When layered LiNbO₂ (+3% axial strain in the [1-100] direction) is calculated with r2SCAN meta-GGA, the volume is 9.7 Å³/atom. When unstrained LiNbO2 (P63/mmc) is measured, the volume is 9.66 Å³/atom (diffraction).
We ran DFT (PBEsol) on Mg₃CdF₈ (space group Cmmm) (remark: without LO-TO splitting) and found that its highest zone-center phonon frequency is 509 cm-1.